{"compound": "Sc6SbSe5", "space_group": "C2/m, monoclinic", "method": "r2SCAN+rVV10", "E_form [eV atom⁻¹]": -1.7}
{"compound": "TiMn2", "space_group": "P63/mmc, hexagonal", "observed": "formation enthalpy = -86.75 kJ/mol, or -0.2997 eV/atom (298 K, drop calorimetry)", "method": "DFT (r2SCAN)", "E_form [eV atom⁻¹]": -0.1}
{"compound": "BiSb3Se6", "space_group": "Pmc21, orthorhombic", "method": "r2SCAN+rVV10", "E_form [eV atom⁻¹]": -0.3}
{"compound": "SrMg2H6", "space_group": "P4/mmm, tetragonal", "method": "r2SCAN+rVV10", "E_form [eV atom⁻¹]": -0.4}
{"compound": "C40 TaSi2", "space_group": "P6422", "observed": "formation enthalpy = -28 kcal/mol (C40)", "method": "DFT (r2SCAN)", "E_form [eV atom⁻¹]": -0.5}
{"compound": "RbHgSb", "space_group": "P63/mmc", "method": "MS2", "E_form [eV atom⁻¹]": -0.4}
{"compound": "Nb2Te", "space_group": "P4/nmm, tetragonal", "method": "rev-vdW-DF2", "E_form [eV atom⁻¹]": -0.3}
{"compound": "SnMo6Se8", "space_group": "R-3", "method": "DFT (PBEsol)", "E_form [eV atom⁻¹]": -0.5}
{"compound": "Mn2ZnC", "space_group": "P63/mmc, hexagonal", "method": "DFT (r2SCAN)", "E_form [eV atom⁻¹]": -0.1}
{"compound": "RbScO2", "space_group": "P63/mmc", "method": "DFT (r2SCAN)", "E_form [eV atom⁻¹]": -2.9}
{"compound": "Zr3V4Fe2", "space_group": "P-1", "method": "DFT (PBEsol)", "E_form [eV atom⁻¹]": -0.2}
{"compound": "MgBeSe2", "space_group": "I-42d, tetragonal", "method": "r2SCAN+rVV10", "E_form [eV atom⁻¹]": -1.2}
{"compound": "RbBS2", "space_group": "R-3c, rhombohedral", "method": "DFT (r2SCAN)", "E_form [eV atom⁻¹]": -1.0}
{"compound": "Fe2SiO4", "space_group": "Pnma", "observed": "formation enthalpy = -343.7 kcal/mol (298 K)", "method": "r2SCAN+U", "E_form [eV atom⁻¹]": -2.2}
{"compound": "CaLa2H8", "space_group": "Immm", "method": "DFT (r2SCAN)", "E_form [eV atom⁻¹]": -0.7}
{"compound": "NaPt6Ge4", "space_group": "P-6m2, hexagonal", "method": "DFT (r2SCAN)", "E_form [eV atom⁻¹]": -0.5}
{"compound": "CuNbF6", "space_group": "R-3, rhombohedral", "method": "r2SCAN+rVV10", "E_form [eV atom⁻¹]": -2.8}
{"compound": "GaPO4", "space_group": "C2221, orthorhombic", "observed": "GaPO4 (trigonal, P3121): formation enthalpy = -1413 kJ/mol, or -2.441 eV/atom", "method": "DFT (r2SCAN)", "E_form [eV atom⁻¹]": -2.3}
{"compound": "Th3SiBi2", "space_group": "P-3m1, trigonal", "method": "DFT (r2SCAN)", "E_form [eV atom⁻¹]": -0.8}
{"compound": "YIr3B2", "space_group": "P6/mmm, hexagonal", "method": "DFT (r2SCAN)", "E_form [eV atom⁻¹]": -0.8}
{"compound": "YPd4Au3", "space_group": "Pmma", "method": "DFT (r2SCAN)", "E_form [eV atom⁻¹]": -0.5}
{"compound": "CaVTeO6", "space_group": "P-31c, trigonal", "method": "r2SCAN+U", "E_form [eV atom⁻¹]": -2.2}
{"compound": "Pd2AgBi", "space_group": "Fm-3m, cubic", "method": "r2SCAN+rVV10", "E_form [eV atom⁻¹]": -0.2}
{"compound": "CaAgPO4", "space_group": "Cmcm, orthorhombic", "method": "DFT (r2SCAN)", "E_form [eV atom⁻¹]": -2.4}